{"compound": "CsCuO", "space_group": "Cmcm", "method": "DFT-HSE06", "calculated band gap [eV]": 2.33}
{"compound": "SnGe₄SeTe₄", "space_group": "Cm", "method": "DFT (LDA)", "hole effective mass (harmonic mean over directions) [mₑ]": 0.231}
{"compound": "ZnAl₂SiO₆", "space_group": "P6̄m2", "system": "at 3 GPa", "method": "DFT-PBE", "lattice parameter a [angstrom]": 3.086, "lattice constant c [angstrom]": 12.34, "mass per unit volume [g/cm^3]": 3.972, "mean nearest-neighbor separation [angstrom]": 1.795, "mean distance between the zinc site and the 3 closest atoms [angstrom]": 1.782}
{"compound": "ReSSe", "space_group": "P3̄m1", "system": "+3% (0001) biaxial strain, out-of-plane dimension fixed", "method": "r²SCAN+D3(BJ)", "mean nearest-neighbor separation [angstrom]": 2.428, "min. S–1NN distance [angstrom]": 2.377, "longest S–X distance (X = first-shell neighbor) [angstrom]": 2.377}
{"compound": "HgIn", "space_group": "R3̄m", "system": "+2.4% (0001) biaxial strain", "method": "LDA (VWN)", "density of states within about 0.2 eV of the Fermi energy [states/eV per atom]": 0.456, "average Fermi velocity [10⁵ m/s]": 12.26}
{"compound": "WNb₂", "space_group": "Fmmm", "method": "DFT-PBE", "density of states within about 0.2 eV of the Fermi energy [states/eV per atom]": 0.843, "average Fermi velocity [10⁵ m/s]": 6.003}
{"compound": "WMoO₆", "system": "2D sheet, both in-plane lattice constants changed by +3%", "method": "DFT-PBE", "mean nearest-neighbor separation [angstrom]": 1.780, "thickness between the outermost atoms [angstrom]": 6.188, "min. O–1NN distance [angstrom]": 1.672}
{"compound": "HfGeO4", "space_group": "P4/nbm", "method": "MACE-MPA-0 (machine-learned potential)", "enthalpy of formation [eV per atom]": -2.73}
{"compound": "CdZn₂O₃", "space_group": "I4̄m2", "system": "+1.5% (001) biaxial strain, out-of-plane dimension fixed", "method": "DFT (LDA)", "remark": "doubtful: the gap is so narrow that the bands may be crossed or inverted", "calculated smallest direct gap [eV]": 0.103}
{"compound": "W₃MoSe₈", "space_group": "Imm2", "system": "-0.75% (010) biaxial strain", "method": "PET-MAD-S 1.6+D3(BJ) (machine-learned potential)", "average volume per atom [Å³/atom]": 20.5}
{"compound": "CdGa₂S₄", "space_group": "Fd3̄m", "method": "DFT-PBEsol", "average volume per atom [Å³/atom]": 19.9, "measured": "CdGa2S4 (I-4): volume 22.37 Å³/atom (diffraction)"}
{"compound": "Mn₃Ge", "space_group": "P6₃/mmc", "method": "DFT-PBEsol", "magnetic moment per atom [Bohr magnetons per atom]": 1.15, "measured": "Mn3Ge (D0_22, I4/mmm): saturation moment per atom 0.23 μB (298 K, composition Mn3.4Ge)"}